Calculated properties

- rhombohedral FeAlBr₆ in R3, #146: r²SCAN+rVV10 largest atomic moment 3.91 μB, magnetisation 0.00 T, lead of parallel spins over the best other order -11 meV per magnetic atom
- tetragonal Cr₅BeB₄ in P4/m, #83: DFT (r2SCAN) bulk modulus 298 GPa
- triclinic Sb(NH₃)Cl₇ in P1, #1: r²SCAN+D4 magnetic moment 0.00 μB/atom
- rhombohedral NaCl in R3m, #160: the learned potential PET-MAD, at its own relaxed structure and not DFT's volume in a learned potential, at its own relaxed structure 33.98 Å³ per atom, formation energy in a learned potential, at its own relaxed structures -2.008 eV per atom, energy above rivals in a learned potential, at its own relaxed structures 95 meV per atom [observed: NaCl (Fm-3m): volume = 22.43 Å³/atom (diffraction); NaCl (phase not stated): formation enthalpy = -411 kJ/mol (standard enthalpy)]
- tetragonal La₄Mn₂P₂O₅ in P4̄m2, #115: DFT (r2SCAN) density 5.61 g/cm³, energy above competing phases 49 meV/atom, cohesive energy 6.06 eV/atom
- VReCl6 in P-31m: r²SCAN+U volume 27.5 Å³/atom
- Li2NiGa2 in R3m: DFT (r2SCAN) volume 12.9 Å³/atom
- orthorhombic K₂AuAs in Cmcm, #63: hybrid DFT (HSE06) computed band gap 1.51 eV
- double perovskite Pr₂FeCrO₆: DFT (r2SCAN) formation energy -2.91 eV/atom
- tetragonal BaRh₂Sn₂ in P4/nmm, #129, NM calculation: DFT (r2SCAN) bulk modulus 89 GPa
- hexagonal Cs₃HgCd₂As₃ in P6̄2m, #189: HSEsol computed least direct gap 0.20 eV, density 5.73 g/cm³
- Fe3GaO6 in Ima2: r²SCAN+U magnetic moment 1.00 μB/atom
- antifluorite Ag₂Te: r²SCAN+rVV10 volume 24.4 Å³/atom [observed: Ag2Te (P21/c): volume = 22.61 Å³/atom (diffraction)]
- trigonal RbAgTiF₆ in P312, #149: hybrid DFT (HSE06) computed least direct gap 4.66 eV
- BaLaTe2 in R-3m: DFT (PBE) density 5.77 g/cm³, energy above competing phases 31 meV/atom, cohesive energy 4.41 eV/atom, states at Fermi level 0.56 per eV per atom
- NaMn2ScO6 in P21/m: DFT (r2SCAN) magnetic moment 0.00 μB/atom
- tetragonal KAg₂VS₄ in I4̄2m, #121: DFT (PBE) computed band gap 0.25 eV
- monoclinic Li₂VO₃ in C2/m, #12: r²SCAN+U volume 8.5 Å³/atom
- orthorhombic KCuO₂ in Cmcm, #63: r²SCAN+U formation energy -1.24 eV/atom
- orthorhombic Ba₄TiReO₈ in Cmmm, #65: DFT (r2SCAN) volume 15.4 Å³/atom
- tetragonal Ta₄VSi₃ in I4/mcm, #140: DFT (PBE) density 11.56 g/cm³, energy above competing phases -27 meV/atom, cohesive energy 7.09 eV/atom, states at Fermi level 0.43 per eV per atom
- tetragonal ThUF₉ in P422, #89: r²SCAN+U (remark: the magnetic order is undecided) largest atomic moment 0.87 μB, magnetisation 0.08 T, lead of parallel spins over the best other order 0.0 meV per magnetic atom
- hexagonal Ti₂CSb in P6₃/mmc, #194: DFT (r2SCAN) density 6.38 g/cm³, energy above competing phases 1 meV/atom, cohesive energy 5.65 eV/atom, states at Fermi level 0.64 per eV per atom
- tetragonal MgZrN₂ in I4₁/amd, #141: DFT (r2SCAN) volume 11.4 Å³/atom